In the lab, Nb3Si (Pm-3n) shows a Debye temperature of 310 K (A15). According to PW91, A15 Nb3Si (space group Pm-3n) has a longitudinal wave speed c_L in a polycrystal of 6.172 km/s, a v_t (polycrystal) of 3.233 km/s and a θ_D from the mean sound velocity of 420.3 K.
At the PET-OMat-S (machine-learned potential) level, half-Heusler HfCoBi (space group F-43m) shows a longitudinal wave speed c_L in a polycrystal of 4.110 km/s, a v_t (polycrystal) of 2.346 km/s and a θ_D from the mean sound velocity of 286.8 K.
At the MACE-MPA-0 (machine-learned potential) level, Ti2ScKO6 (space group Fm-3m) shows a longitudinal wave speed c_L in a polycrystal of 8.889 km/s, a v_t (polycrystal) of 4.990 km/s and a θ_D from the mean sound velocity of 732.0 K.
At the PET-MAD-S 1.6 (machine-learned potential) level, Mg3GaN (space group Pm-3m) shows a longitudinal wave speed c_L in a polycrystal of 6.426 km/s, a v_t (polycrystal) of 3.825 km/s and a θ_D from the mean sound velocity of 506.0 K.
According to PET-OMat-S (machine-learned potential), AlCuIr (space group F-43m) has a longitudinal wave speed c_L in a polycrystal of 4.003 km/s, a v_t (polycrystal) of 0.557 km/s and a θ_D from the mean sound velocity of 76.32 K.
Measurements on V (Im-3m) find a longitudinal speed of sound of 6000 m/s (bcc), a transverse speed of sound of 2.79 km/s (by ultrasonic measurement, on a polycrystal) and a Debye temperature of 383 K (A2). According to MEAM (force field), V (space group Im-3m) has a longitudinal wave speed c_L in a polycrystal of 6.039 km/s, a v_t (polycrystal) of 2.888 km/s and a θ_D from the mean sound velocity of 406.0 K.
At the PBEsol level, ordered GeSe0.25S0.75 (space group Pm-3m) shows a longitudinal wave speed c_L in a polycrystal of 5.374 km/s, a v_t (polycrystal) of 3.283 km/s and a θ_D from the mean sound velocity of 400.1 K.
Experiment gives PbSe (Fm-3m) a longitudinal speed of sound of 3220 m/s (NaCl type), a transverse speed of sound of 1760 m/s (NaCl type) and a Debye temperature of 138 K (200 K, calorimetric). At the PET-MAD-S 1.6 (machine-learned potential) level, rock-salt PbSe (space group Fm-3m) shows a longitudinal wave speed c_L in a polycrystal of 3.090 km/s, a v_t (polycrystal) of 1.658 km/s and a θ_D from the mean sound velocity of 178.1 K.
At the PET-OMat-S (machine-learned potential) level, cubic perovskite CaCsF3 (space group Pm-3m) shows a longitudinal wave speed c_L in a polycrystal of 4.575 km/s, a v_t (polycrystal) of 2.611 km/s and a θ_D from the mean sound velocity of 322.4 K.
According to r2SCAN, SiSn (space group P63mc) has a longitudinal wave speed c_L in a polycrystal of 5.175 km/s, a v_t (polycrystal) of 3.074 km/s and a θ_D from the mean sound velocity of 337.0 K.
According to PBEsol, NbP (space group Fm-3m) has a longitudinal wave speed c_L in a polycrystal of 6.862 km/s, a v_t (polycrystal) of 3.730 km/s and a θ_D from the mean sound velocity of 493.6 K.
According to PET-OMat-S+D3(BJ) (machine-learned potential), vacancy-ordered double perovskite SnRb2Br6 (space group Fm-3m) has a longitudinal wave speed c_L in a polycrystal of 2.387 km/s, a v_t (polycrystal) of 1.270 km/s and a θ_D from the mean sound velocity of 130.3 K.
At the GFN1-xTB (tight binding) level, zinc blende Si0.5Ge0.5 shows a longitudinal wave speed c_L in a polycrystal of 5.970 km/s, a v_t (polycrystal) of 3.298 km/s and a θ_D from the mean sound velocity of 383.9 K.
According to CHGNet 0.3.0 (machine-learned potential), cubic perovskite SnPbO3 has a longitudinal wave speed c_L in a polycrystal of 4.881 km/s, a v_t (polycrystal) of 2.507 km/s and a θ_D from the mean sound velocity of 346.5 K.
At the SevenNet-l3i5 (machine-learned potential) level, TiTaBa2O6 (space group Fm-3m) shows a longitudinal wave speed c_L in a polycrystal of 5.864 km/s, a v_t (polycrystal) of 3.306 km/s and a θ_D from the mean sound velocity of 457.2 K.